Simulation summary

We ran r2SCAN on tetragonal ThCoGe [P4/nmm] and found that its E_f is -0.61 eV per atom. We ran r2SCAN on half-Heusler LuPdSb and found that its E_f is -1.17 eV per atom. We ran r2SCAN+rVV10 on orthorhombic Rb₂PdSb₂ [Cmcm] (no spin) and found that its E_f is -0.57 eV per atom. When orthorhombic MgCoBO₄ [Imma] is calculated with r2SCAN+U, the E_f is -2.09 eV per atom. We ran r2SCAN on monoclinic Zr₂CoSi₂ [C2/m] and found that its E_f is -0.90 eV per atom. We ran r2SCAN+rVV10 on GdBiSe3 [R3m] and found that its E_f is -1.25 eV per atom. When natisite-type Li₂VSiO₅ is calculated with PBEsol, the E_f is -2.53 eV per atom. When rhombohedral RbTiF₅ [R3̄c] is calculated with r2SCAN+U, the E_f is -3.51 eV per atom. We ran r2SCAN+rVV10 on orthorhombic HgPt(CN)₂ [Amm2] and found that its E_f is 0.29 eV per atom. We ran r2SCAN on Sr4HgCdSn2 [R-3m] and found that its E_f is -0.68 eV per atom. When rhombohedral Na₃AuSe₂ [R3̄c] is calculated with r2SCAN+rVV10, the E_f is -1.00 eV per atom. We ran r2SCAN+rVV10 on V6SeS11 [P31m] and found that its E_f is -1.02 eV per atom. We ran r2SCAN+rVV10 on SrHgCdF6 [P-62c] and found that its E_f is -2.82 eV per atom. When orthorhombic Mn₂FeSb₂ [Ibam] is calculated with r2SCAN, the E_f is -0.09 eV per atom. We ran r2SCAN on tetragonal AlSb₂O₆ [P4₂/mnm] and found that its E_f is -1.89 eV per atom. We ran r2SCAN+D4 on monoclinic Au₃ScCl₆ [C2/m] and found that its E_f is -1.14 eV per atom. When triclinic KMnF₄ [P1̄] is calculated with r2SCAN+U+rVV10, the E_f is -2.91 eV per atom. We ran PBE on half-Heusler TiIrAs and found that its E_f is -0.82 eV per atom. We ran r2SCAN on LaPaO4 [I41/amd] and found that its E_f is -3.97 eV per atom. We ran r2SCAN on trigonal NaCaBiF₆ [P3] and found that its E_f is -3.26 eV per atom. When triclinic N₂S₅F₂ [P1] is calculated with r2SCAN+rVV10, the E_f is -0.10 eV per atom. When monoclinic AgMn₃F₁₀ [C2/m] is calculated with PBE, the E_f is -2.23 eV per atom. When orthorhombic LiCaP [Pnma] is calculated with HSE06, the E_f is -1.14 eV per atom. When rhombohedral CeSc₄GaAl₄ [R3̄m] is calculated with r2SCAN, the E_f is -0.44 eV per atom. We ran r2SCAN+rVV10 on Cs3BiO4 [I-42m] and found that its E_f is -1.39 eV per atom. We ran PBE on trigonal LaAuAs [P3̄m1] and found that its E_f is -0.98 eV per atom. We ran r2SCAN on L12 NiPt3 [Pm-3m] and found that its E_f is -0.09 eV per atom. In the lab, InSb (F-43m) shows a formation enthalpy of -30.5 kJ/mol. When zincblende InSb [F4̄3m] is calculated with PBE, the E_f is -0.13 eV per atom. When monoclinic Tl₂ZnI₄ [P2₁] is calculated with PBE, the E_f is -0.66 eV per atom. When CaGeO3 (P-1) is measured, the formation enthalpy is -1280 kJ/mol, or -2.66 eV/atom (298 K, thermochemical tables). When orthorhombic CaGeO₃ perovskite is calculated with HSE06, the E_f is -2.30 eV per atom. We ran PBE on orthorhombic LiCa₂Si₃ [Fmmm] and found that its E_f is -0.44 eV per atom. When monoclinic CuNiO₂ [C2/m] is calculated with r2SCAN+U, the E_f is -0.93 eV per atom.